DFT results

orthorhombic AgSbS2 (silver antimony sulfide) (No. 62) by MACE-MPA-0+D3(BJ) (machine-learned potential) → formation energy -0.26 eV/atom [experimental value: AgSbS2 (phase not stated): formation enthalpy = -103 kJ/mol (298 K, EMF)]
orthorhombic As2In5Sb3 (No. 44) by r²SCAN → density 5.581 g/cm³, mean distance to the nearest neighbour 2.719 Å, lattice constant a 4.514 Å, lattice constant b 22.59 Å, lattice constant c 6.357 Å, mean distance from the In site to its 4 nearest neighbours 2.764 Å
rhombohedral B2GeMgO6 (No. 148) by GGA-PBEsol → long-wavelength refractive index (mean over directions) 1.837, birefringence (extraordinary less ordinary index) -0.147
ScPdAg4 (F-43m) by BLYP → formation energy -0.12 eV/atom
rhombohedral DyAlO3 (dysprosium aluminate) (No. 167) by GGA-PBEsol → magnetic moment 1.00 μB/atom
Be2SeTe (I-42d) by SevenNet-0 (machine-learned potential) → volume 20.1 Å³/atom
tetragonal GeS4Zn2 (No. 121) by GGA-PBEsol → formation energy -0.62 eV/atom
tetragonal AgMgNaS4Sn (No. 82) by GGA-PBEsol → mean electronic relative permittivity 5.644, long-wavelength refractive index (mean over directions) 2.376
rhombohedral Ba3V2O8 (barium orthovanadate) (No. 166) by OFR2 → volume 15.5 Å³/atom [experimental value: volume = 15.88 Å³/atom (diffraction)]
wurtzite beryllium oxide, (10-10) plane strained biaxially by +2% by LDA → theoretical band gap 7.50 eV [experimental value: unstrained BeO (wurtzite, P63mc): band gap = 10.6 eV]
monoclinic Al3GaSSeTe2 (No. 8) by optB86b-vdW → electron effective mass 0.32 m_e
orthorhombic CdHf2MgO6 (No. 38) by r²SCAN → mean electronic relative permittivity 4.338, long-wavelength refractive index (mean over directions) 2.083
CuIn (P63/mmc) by WC (remark: without LO-TO splitting) → highest zone-center phonon 244 cm-1
BaGeAs2O8 (C2/m) by PET-MAD-S 1.6 (machine-learned potential) → volume 14.0 Å³/atom
C15 TaCo2 (Fd-3m) by MS0 → density of states within about 0.2 eV of the Fermi level 0.790 states/eV per atom, spin polarisation near the Fermi level 43.76 %, largest spin moment on one atom 1.273 μB
Ruddlesden-Popper MnO4Sr2 by SevenNet-l3i5 (machine-learned potential) (remark: not the ground state) → lowest optical phonon at the zone centre (negative if imaginary) 111.4 cm⁻¹
BaNiZnF6 (P312) by GGA-PBEsol → bulk modulus 69 GPa
monoclinic BGaIn2P4 (No. 6) by HSE → highest zone-centre vibration of the computed cell 673.8 cm⁻¹
rhombohedral BaLu4O9Sr2 (No. 146) by r²SCAN → density 7.722 g/cm³, mean distance to the nearest neighbour 2.242 Å, lattice constant a 5.906 Å, lattice constant c 24.70 Å, mean distance from Ba to its 3 nearest neighbours 2.736 Å, mean distance from Sr to its 3 nearest neighbours 2.512 Å
TaPtCoAl (P4mm) by PET-OMat-S (machine-learned potential) → volume 14.1 Å³/atom
trigonal MoO6RbSe (No. 149), [11-20] axis strained by +3%, remaining dimensions unchanged by AM05+U → density of states within about 0.2 eV of the Fermi level 0.193 states/eV per atom
scheelite-type scandium vanadate (No. 88), (001) plane strained biaxially by -0.75% by DD-r2SCANH → theoretical band gap 4.41 eV [experimental value: unstrained ScVO4 (I41/amd): optical gap = 3.49 eV (77 K, lowest band of the luminescence excitation spectrum)]
orthorhombic BGaInP3 (No. 44) by r²SCAN → volume 18.7 Å³/atom
orthorhombic LaNiO3 (No. 74), shear strain of +2.25% between the [010] and [001] directions by HSE12s (remark: doubtful: the cell isn't fully relaxed) → density of states within about 0.2 eV of the Fermi level 0.112 states/eV per atom, energy relative to the unstrained cell 1.784 meV/atom, shear stress 2.401 GPa
Ti3S3SeTe2 (P31m) by HSE06+D3(BJ) → formation energy -1.29 eV/atom
cubic RuSi (ruthenium monosilicide) (No. 216) by RPA@r2SCAN → formation energy 0.48 eV/atom [experimental value: RuSi (phase not stated): formation enthalpy = -84.5 kJ/mol (298 K)]
cubic Ba2O6SeSr (No. 225), fixed Ba2CaSeO6 cell by HSE → theoretical band gap 5.33 eV
monoclinic arsenic selenide, ε_[001] = -3%, uniaxial by DSH → theoretical band gap 2.08 eV [experimental value: unstrained As2Se3 (P21/c): band gap = 1.99 eV (single crystal, 10 K, electroabsorption)]
tetragonal B2InSb4Sc (No. 121) by BEEF-vdW → formation energy 0.25 eV/atom
hexagonal CsLiSe (No. 187) by GGA-PBEsol → lowest optical phonon at the zone centre (negative if imaginary) 74.91 cm⁻¹, mean electronic relative permittivity 4.289, mean lattice thermal conductivity at 300 K 1.756 W/(m K), lattice thermal conductivity across the c axis at 300 K 1.966 W/(m K), lattice thermal conductivity along the c axis at 300 K 1.337 W/(m K), mean lattice thermal conductivity at 300 K with a single isotope of each element 1.782 W/(m K)
Cs3Li2Br5 (Imm2) by HSE → theoretical band gap 5.35 eV
orthorhombic SrO2 (strontium peroxide) (No. 71), ε_[100] = -2%, uniaxial by GGA-PBEsol → lowest optical phonon at the zone centre (negative if imaginary) 194.7 cm⁻¹